At the DFT (LDA) level, orthorhombic GaIn₂Sb₃ (Imm2) shows a shear modulus (Hill average) of 25.43 GPa, a Young's modulus (Hill average) of 65.05 GPa, a Poisson's ratio (Hill average) of 0.279, a Vickers hardness (empirical estimate) of 3.840 GPa, a longitudinal speed of sound in a polycrystal of 3.780 km/s and a transverse speed of sound in a polycrystal of 2.092 km/s. At the PET-OMat-S (machine-learned potential) level, Ni2AuSn (Fm-3m) shows a shear modulus (Hill average) of 21.83 GPa, a Young's modulus (Hill average) of 62.39 GPa, an elastic constant C11 of 149.0 GPa, an elastic constant C12 of 144.1 GPa, an elastic constant C44 of 61.53 GPa and a Poisson's ratio (Hill average) of 0.429. According to DFT-PBE, MgZnO2 (P3m1) has a shear modulus (Hill average) of 44.42 GPa, a Young's modulus (Hill average) of 118.9 GPa and an energy relative to the Cmmm (form 1) structure of -23.03 meV/atom. According to SevenNet-l3i5 (machine-learned potential), tetragonal NbZrBa₂O₆ (P4/mmm) has a shear modulus (Hill average) of 74.08 GPa, a Young's modulus (Hill average) of 191.4 GPa, an elastic constant C11 of 248.8 GPa, an elastic constant C12 of 124.4 GPa, an elastic constant C13 of 87.26 GPa and an elastic constant C33 of 282.5 GPa. According to SevenNet-l3i5 (machine-learned potential), monoclinic Ni₈PdPtFe₂ (Pm) has a shear modulus (Hill average) of 69.39 GPa, a Young's modulus (Hill average) of 187.2 GPa, a Poisson's ratio (Hill average) of 0.348, a longitudinal speed of sound in a polycrystal of 5.350 km/s, a transverse speed of sound in a polycrystal of 2.580 km/s and an elastic Debye temperature of 380.1 K. According to SevenNet-0 (machine-learned potential), cubic RuNaBa₂O₆ (Fm3̄m) has a shear modulus (Hill average) of 35.17 GPa, a Young's modulus (Hill average) of 91.51 GPa, an elastic constant C11 of 123.6 GPa, an elastic constant C12 of 53.02 GPa, an elastic constant C44 of 35.09 GPa and a Poisson's ratio (Hill average) of 0.301. At the PET-OMat-S (machine-learned potential) level, CdMnS2 (C2/m) shows a shear modulus (Hill average) of 20.20 GPa, a Young's modulus (Hill average) of 55.51 GPa, a Poisson's ratio (Hill average) of 0.374, a longitudinal speed of sound in a polycrystal of 4.487 km/s, a transverse speed of sound in a polycrystal of 2.014 km/s and an elastic Debye temperature of 252.2 K. According to DFT-PBEsol, cubic CsGeI3 (Pm-3m) has a shear modulus (Hill average) of 12.58 GPa, a Young's modulus (Hill average) of 31.55 GPa, an elastic constant C11 of 49.83 GPa, an elastic constant C12 of 7.12 GPa and an elastic constant C44 of 8.70 GPa. At the MACE-MPA-0 (machine-learned potential) level, rhombohedral Sn₂AuRhZr₂ (R3m) shows a shear modulus (Hill average) of 48.42 GPa, a Young's modulus (Hill average) of 127.7 GPa, an elastic constant C11 of 185.2 GPa, an elastic constant C12 of 86.55 GPa, an elastic constant C13 of 79.02 GPa and an elastic constant C33 of 193.9 GPa. At the DFT-PBEsol level, Hg3SSeTe (P3m1) shows a shear modulus (Hill average) of 14.08 GPa, a Young's modulus (Hill average) of 38.53 GPa, an elastic constant C11 of 68.34 GPa, an elastic constant C12 of 42.08 GPa, an elastic constant C13 of 34.77 GPa and an elastic constant C33 of 79.77 GPa. At the PET-MAD-S 1.6 (machine-learned potential) level, monoclinic HfSiC₂ (Pm) shows a shear modulus (Hill average) of 92.72 GPa, a Young's modulus (Hill average) of 236.4 GPa, a Poisson's ratio (Hill average) of 0.275, a longitudinal speed of sound in a polycrystal of 6.219 km/s, a transverse speed of sound in a polycrystal of 3.466 km/s and an elastic Debye temperature of 496.4 K. Experiment gives SnO2 (P42/mnm) a shear modulus of 101.7 GPa, a Young's modulus of 230 GPa (typical, dense ceramic) and a Poisson's ratio of 0.29 (298 K). At the PET-OMAD-S (machine-learned potential) level, pyrite-type SnO₂ shows a shear modulus (Hill average) of 101.2 GPa, a Young's modulus (Hill average) of 260.4 GPa, an elastic constant C11 of 324.7 GPa, an elastic constant C12 of 141.9 GPa, an elastic constant C44 of 108.3 GPa and a Poisson's ratio (Hill average) of 0.286. At the DFT-PBEsol level, cubic MnNa₂F₆ (Fm3̄m) shows a shear modulus (Hill average) of 12.63 GPa, a Young's modulus (Hill average) of 33.06 GPa, an elastic constant C11 of 44.17 GPa, an elastic constant C12 of 21.08 GPa, an elastic constant C44 of 13.42 GPa and a largest spin moment on one atom of 2.698 μB. As measured, CsI (Pm-3m) at ambient pressure has a shear modulus of 7.4 GPa (298 K, Hill average of single-crystal elastic constants, ultrasonic). As measured, CsI (cubic, Pm-3m) at ambient pressure has a Young's modulus of 18 GPa (polycrystal, 293 K). At the DFT-PBE level, hexagonal CsI (P6₃/mmc) (1 GPa) shows a shear modulus (Hill average) of 3.86 GPa, a Young's modulus (Hill average) of 10.52 GPa, an elastic constant C11 of 14.44 GPa, an elastic constant C12 of 11.48 GPa and an elastic constant C13 of 11.04 GPa. According to PET-OMat-S (machine-learned potential), tetragonal WMoO₆ (P4/mmm) has a shear modulus (Hill average) of 122.2 GPa, a Young's modulus (Hill average) of 306.0 GPa, an elastic constant C11 of 372.7 GPa, an elastic constant C12 of 217.8 GPa, an elastic constant C13 of 30.57 GPa and an elastic constant C33 of 549.9 GPa. In the lab, CrN (Fm-3m) shows a Young's modulus of 400 GPa (B1-NaCl). In the lab, CrN (Fm-3m) shows a C11 of 540 GPa (film, X-ray diffraction strain analysis of a polycrystalline coating) and a Poisson's ratio of 0.22 (film). According to r2SCAN+rVV10, rock-salt CrN (Fm3̄m) (remark: not the ground state; doubtful) has a shear modulus (Hill average) of 189.2 GPa, a Young's modulus (Hill average) of 456.0 GPa, an elastic constant C11 of 546.9 GPa, an elastic constant C12 of 113.2 GPa, an elastic constant C44 of 172.7 GPa and a Poisson's ratio (Hill average) of 0.205. According to PET-OMat-S (machine-learned potential), monoclinic Ni₃GeSi₂ (P2₁/m) has a shear modulus (Hill average) of 55.36 GPa and a Young's modulus (Hill average) of 148.6 GPa. According to PET-OMat-S (machine-learned potential), trigonal Mo₅W₃N₈ (P3̄m1) has a shear modulus (Hill average) of 205.5 GPa, a Young's modulus (Hill average) of 518.0 GPa, an elastic constant C11 of 606.6 GPa, an elastic constant C12 of 241.9 GPa, an elastic constant C13 of 206.9 GPa and an elastic constant C33 of 725.4 GPa. At the PET-OMat-S (machine-learned potential) level, cubic Ru₂PbSrO₆ (Fm3̄m) shows a shear modulus (Hill average) of 56.82 GPa, a Young's modulus (Hill average) of 152.1 GPa, an elastic constant C11 of 231.8 GPa, an elastic constant C12 of 119.2 GPa, an elastic constant C44 of 57.20 GPa and a Poisson's ratio (Hill average) of 0.338. At the DFT-PBEsol level, rhombohedral AlIn₆P₃Sb₄ (R3m) (remark: doubtful) shows a shear modulus (Hill average) of 21.13 GPa, a Young's modulus (Hill average) of 55.79 GPa, an elastic constant C11 of 80.56 GPa, an elastic constant C12 of 42.89 GPa, an elastic constant C13 of 30.04 GPa and an elastic constant C33 of 98.45 GPa. Measurements on MnFeNi (alloy, Fm-3m) find a shear modulus of 76.1 GPa (293 K). According to MACE-MPA-0 (machine-learned potential), MnFeNi (Fmm2) has a shear modulus (Hill average) of 74.60 GPa, a Young's modulus (Hill average) of 183.1 GPa, a Poisson's ratio (Hill average) of 0.227, a longitudinal speed of sound in a polycrystal of 5.067 km/s, a transverse speed of sound in a polycrystal of 3.012 km/s and an elastic Debye temperature of 441.1 K. According to PET-OMat-S (machine-learned potential), TaSiC2 (P63mc) has a shear modulus (Hill average) of 82.14 GPa, a Young's modulus (Hill average) of 215.4 GPa, an elastic constant C11 of 342.9 GPa, an elastic constant C12 of 122.8 GPa, an elastic constant C13 of 90.45 GPa and an elastic constant C33 of 419.9 GPa. According to MACE-MPA-0 (machine-learned potential), monoclinic Ni₂CoFeB₄ (Cm) has a shear modulus (Hill average) of 119.4 GPa, a Young's modulus (Hill average) of 307.5 GPa, a highest zone-centre vibration of the computed cell of 688.9 cm⁻¹, an energy relative to the Pmm2 order with 60% unlike pairs of -4.516 meV/atom, a Poisson's ratio (Hill average) of 0.287 and a longitudinal speed of sound in a polycrystal of 7.430 km/s. According to MACE-MPA-0 (machine-learned potential), tetragonal Cd₂Zn₂O₃S (P4/mmm) has a shear modulus (Hill average) of 37.20 GPa, a Young's modulus (Hill average) of 99.26 GPa, an elastic constant C11 of 189.0 GPa, an elastic constant C12 of 71.21 GPa, an elastic constant C13 of 65.44 GPa and an elastic constant C33 of 130.8 GPa. According to MACE-MPA-0 (machine-learned potential), TiTaSi2 (Pmm2) has a shear modulus (Hill average) of 46.78 GPa, a Young's modulus (Hill average) of 123.6 GPa, a Poisson's ratio (Hill average) of 0.321, a longitudinal speed of sound in a polycrystal of 4.768 km/s, a transverse speed of sound in a polycrystal of 2.449 km/s and an elastic Debye temperature of 329.9 K. At the GFN1-xTB (tight binding) level, In6P5As (P3m1) shows a shear modulus (Hill average) of 21.52 GPa, a Young's modulus (Hill average) of 58.17 GPa, an elastic constant C11 of 97.46 GPa, an elastic constant C12 of 53.54 GPa, an elastic constant C13 of 44.28 GPa and an elastic constant C33 of 107.7 GPa. According to DFT-r2SCAN, half-Heusler BiPtY has a shear modulus (Hill average) of 45.78 GPa, a Young's modulus (Hill average) of 118.6 GPa, an elastic constant C11 of 157.1 GPa, an elastic constant C12 of 66.44 GPa, an elastic constant C44 of 46.10 GPa and a Poisson's ratio (Hill average) of 0.295. At the PET-OMat-S (machine-learned potential) level, HgZnSe2 (P3m1) shows a shear modulus (Hill average) of 18.59 GPa, a Young's modulus (Hill average) of 49.34 GPa, an elastic constant C11 of 69.97 GPa, an elastic constant C12 of 36.90 GPa, an elastic constant C13 of 30.76 GPa and an elastic constant C33 of 91.44 GPa. According to PET-OMat-S (machine-learned potential), tetragonal PtCo₆Mn (P4/mmm) has a shear modulus (Hill average) of 86.46 GPa, a Young's modulus (Hill average) of 190.9 GPa, an elastic constant C11 of 154.9 GPa, an elastic constant C12 of 61.63 GPa, an elastic constant C13 of 40.48 GPa and an elastic constant C33 of 133.2 GPa. At the DFT-PBE level, cubic Si₇C (P4̄3m) shows a shear modulus (Hill average) of 72.24 GPa, a Young's modulus (Hill average) of 176.1 GPa, an elastic constant C11 of 178.1 GPa, an elastic constant C12 of 67.36 GPa and an elastic constant C44 of 86.30 GPa. According to PET-OMAD-S (machine-learned potential), rock-salt AlP (Fm3̄m) has a shear modulus (Hill average) of 47.07 GPa, a Young's modulus (Hill average) of 124.3 GPa, an energy relative to the wurtzite structure of 198.0 meV/atom, a Poisson's ratio (Hill average) of 0.320, a longitudinal speed of sound in a polycrystal of 7.662 km/s and a transverse speed of sound in a polycrystal of 3.941 km/s. According to EAM (force field), orthorhombic W₅Ti₂ (Fmmm) has a shear modulus (Hill average) of 106.2 GPa, a Young's modulus (Hill average) of 274.7 GPa, a Poisson's ratio (Hill average) of 0.293, a longitudinal speed of sound in a polycrystal of 4.963 km/s, a transverse speed of sound in a polycrystal of 2.685 km/s and an elastic Debye temperature of 351.6 K.